Calculations on LiK$_3$Rb$_2$O$_2$Te [Pmm2] with RS-DDH yield a calculated band gap of 3.2 eV.
Calculations on ordered W$_{2.5}$Mo$_{0.5}$Al [P-4m2] with EAM (force field) yield a volume of 17 Å^3/atom.
Calculations on Ga$_2$In$_5$As$_3$P$_4$ [R3m] with HSE yield a calculated band gap of 0.7 eV.
Calculations on In7PAs5Sb [R3m] with GGA-PBEsol yield an E$_{form}$ of -0.2 eV per atom.
Calculations on NbZnF$_6$ [P312] with r²SCAN yield a lattice parameter along the a axis of 4.958 Å, a cell length c of 4.796 Å, a crystal density of 4.428 g/cc and an avg. NN distance r$_{NN}$ of 1.990 Å.
Calculations on ZrZnIn [P63/mmc] with PET-MAD-S 1.6 (machine-learned potential) yield an ω$_{max}$(Γ) of the simulation cell of 218.2 cm⁻¹.
Calculations on Pd$_2$Ti [I4/mmm] (uniaxial strain ε = -1% along [001]) with SOGGA11 yield a lowest q = 0 optical phonon frequency ν$_{opt}$ (minus sign if imaginary) of 123.4 cm⁻¹.
Calculations on CuFr$_5$O$_2$Te [P4/mmm] ((110)-plane biaxial strain: -3%, cell clamped out of plane) with r²SCAN yield an energy difference ΔE with respect to the unstrained lattice of 11.07 meV per atom and an average in-plane normal stress (+ tensile, − compressive) of -1.603 GPa.
With r²SCAN-L, we obtain for Ta$_5$TiC$_6$ [P-3m1] (remark: doubtful: it includes the strain energy of another functional's geometry) an E$_{form}$ of -0.8 eV per atom.
With GGA-PBEsol, we obtain for YScCu2 [Fm-3m] (remark: without LO-TO splitting) a maximum zone-center phonon frequency (no LO-TO splitting) of 202 cm⁻¹.
With r²SCAN+D4, we obtain for AuPS$_2$ [Pm] a lowest q = 0 optical phonon frequency ν$_{opt}$ (minus sign if imaginary) of 104.2 cm⁻¹.
Calculations on scheelite-type WBaO$_4$ [I4$_1$/a] with LDA yield a volume of 16 Å^3/atom.
With MS0, we obtain for Au$_2$LaGe$_2$ [I4/mmm] an electronic DOS in a window of about ±0.2 eV centered on the Fermi energy of 0.279 states/eV per atom.
Calculations on Al$_5$Ga$_2$Sb$_7$ [R3m] with GGA-PBEsol (remark: doubtful) yield a direction-averaged optical dielectric constant of 13.64, a mean κ$_{lat}$ (T = 300 K) of 27.17 W m⁻¹ K⁻¹, a lattice thermal conductivity perpendicular to the c axis at 300 K of 29.48 W m⁻¹ K⁻¹, a c-axis lattice thermal conductivity at 300 K of 22.54 W m⁻¹ K⁻¹, an isotropic average of the lattice thermal conductivity tensor at 300 K in the absence of isotopic disorder of 27.64 W m⁻¹ K⁻¹ and a mean long-wavelength refractive index of 3.693.
With r²SCAN, we obtain for CoFeSrSi$_2$ [F222] an electronic DOS in a window of about ±0.4 eV centered on the Fermi energy of 0.550 states/eV per atom.
With LDA, we obtain for GaSb$_4$As$_5$ [Cm] a calculated direct band gap of 0.535 eV.
Calculations on W$_2$Ta [Cmme] with LAK yield an E$_{form}$ of 0.0 eV per atom.
Calculations on LiReCl6 [C2/m] with LDA yield an electronic DOS in a window of about ±0.2 eV centered on the Fermi energy of 0.550 states/eV per atom, a spin polarisation near the Fermi level of 93.86 % and a maximum local spin moment of 1.483 Bohr magnetons.
Calculations on AgAlTe2 [Pmn21] (+1.6% biaxial strain in the (100) plane) with SCAN+rVV10 yield an energy difference ΔE with respect to the unstrained lattice of 3.000 meV per atom and an average in-plane normal stress (+ tensile, − compressive) of 1.117 GPa.
Calculations on SnCdAu$_2$S$_4$ [I-42m] with r²SCAN yield a volume of 24 Å^3/atom.
With HSE, we obtain for 2H-WSe$_2$ [P6$_3$/mmc] (biaxially strained by +4.5% in the (0001) plane) a calculated direct band gap of 1.410 eV. When unstrained WSe2 (P63/mmc) is measured, the smallest direct gap is 1.62 eV (300 K, piezoreflectance).
With HSE, we obtain for W5Ta4 [C2/m] an E$_{form}$ of -0.1 eV per atom.
Calculations on InAu$_2$PdSb [P3m1] with MACE-MPA-0 (machine-learned potential) (remark: doubtful: it relaxed to a cell whose proportions differ from the given one's by over 8%) yield an E$_{form}$ of -0.2 eV per atom.
Calculations on NaHS [Cmcm] with HSE yield a calculated direct band gap of 4.210 eV.